Within OFR2, a neutral interstitial boron atom (B_{i}) in Zr3InC (zirconium indium carbide) (Pm-3m, no. 221) (supercell size: 40 atoms) is found to have an electronic DOS in a window of about ±0.4 eV centered on the Fermi energy of 0.519 states/eV per atom.
Within DFT-PBEsol, rhenium replacing niobium (Re_{Nb}) (6-fold site) in Ba5Nb4O15 (barium niobium oxide) (P-3m1, no. 164) (1/4 substitution) (remark: doubtful: the moment doesn't fit the electron count, so bands are partly filled on this k-mesh) is found to have a computed largest energy gap near the Fermi level of 1.574 eV and a computed energy gap between occupied and unoccupied states of 0.000 eV. Experimentally, undoped Ba5Nb4O15 (P-3m1) has a band gap of 3.59 eV (powder, UV-vis diffuse reflectance).